Calculated properties

Calculations on In3GaAl4O12 (space group No. 146) (under 20 GPa) with MACE-MPA-0 (machine-learned potential) yield an atomic volume of 9 Å³ per atom.

Measurements on unstrained KMgF3 (Pm-3m) find a volume of 12.67 Å³/atom (diffraction). Calculations on cubic perovskite KMgF3 (space group Pm-3m) (+3.6% biaxial strain in the (001) plane) with PBE yield an atomic volume of 14 Å³ per atom.

With r2SCAN, we obtain for Si3GeSn2 (space group Imm2) (+0.8% uniaxial strain along [001]) an atomic volume of 25 Å³ per atom.

As measured, unstrained KSrCO3F (P-6m2) has a volume of 16.07 Å³/atom (293 K, diffraction). Calculations on KSrCO3F (space group No. 187) (+4.5% uniaxial strain parallel to [0001]) with PBEsol yield an atomic volume of 16 Å³ per atom.

In the lab, PbSe (Fm-3m) shows a volume of 28.71 Å³/atom (diffraction). With r2SCAN, we obtain for rock-salt PbSe (space group Fm-3m) an atomic volume of 29 Å³ per atom.

Calculations on MnCr2Se4 (space group No. 12) with PBEsol yield an atomic volume of 19 Å³ per atom.

With LDA, we obtain for In2Al2PSb3 (space group R3m) an atomic volume of 29 Å³ per atom.

With WC, we obtain for PdCuIn4 (space group No. 97) an atomic volume of 20 Å³ per atom.

With r2SCAN, we obtain for GeSi3O8 (space group No. 42) (under 6 GPa) an atomic volume of 18 Å³ per atom.

Calculations on PbSiGe2 (space group No. 160) with PBE yield an atomic volume of 27 Å³ per atom.

With MACE-MPA-0 (machine-learned potential), we obtain for Ni4GeSi (space group No. 12) an atomic volume of 11 Å³ per atom.

Calculations on TiTa2NbO8 (space group C2/m) with PET-OMat-S (machine-learned potential) yield an atomic volume of 12 Å³ per atom.

With PET-OMat-S (machine-learned potential), we obtain for RuV4TaO12 (space group No. 65) an atomic volume of 11 Å³ per atom.

With LDA, we obtain for Ge3Sb2Se3Te3 (space group No. 12) (+0.8% equibiaxial strain in (001)) an atomic volume of 26 Å³ per atom.

Calculations on TiWPtCu (space group P4mm) with RPBE yield an atomic volume of 15 Å³ per atom.

With PET-MAD-S 1.6 (machine-learned potential), we obtain for V2CoNiSi8 (space group R3m) an atomic volume of 14 Å³ per atom.

With PBEsol, we obtain for NaGaSTe (space group R3m) an atomic volume of 30 Å³ per atom.

In the lab, InTe (Fm-3m) at ambient pressure shows a volume of 29.22 Å³/atom (diffraction). Calculations on indium monotelluride-II (under 2 GPa) with PET-OMat-S (machine-learned potential) yield an atomic volume of 30 Å³ per atom.

With PET-OMat-S (machine-learned potential), we obtain for Al6PAs3Sb2 (space group P3m1) (at 2 GPa) an atomic volume of 24 Å³ per atom.

With PBE, we obtain for Li5TaO5 (space group No. 12) an atomic volume of 10 Å³ per atom.

With MACE-MPA-0 (machine-learned potential), we obtain for Mn2SeTe (space group No. 187) an atomic volume of 22 Å³ per atom.

Measurements on unstrained Hf (P63/mmc) find a volume of 22.38 Å³/atom (diffraction). With r2SCAN, we obtain for hcp Hf (space group P63/mmc) (+1.5% biaxial strain in the (10-10) plane) an atomic volume of 23 Å³ per atom.

With r2SCAN+D3(BJ), we obtain for zirconium tribromide (space group No. 193) (+0.8% equibiaxial strain in (11-20)) an atomic volume of 31 Å³ per atom.

Experimentally, unstrained PtS2 (P-3m1) has a volume of 18.26 Å³/atom (diffraction). Calculations on platinum(IV) sulfide (space group No. 164) (+1.6% uniaxial strain parallel to [1-100]) with GFN1-xTB (tight binding) yield an atomic volume of 17 Å³ per atom.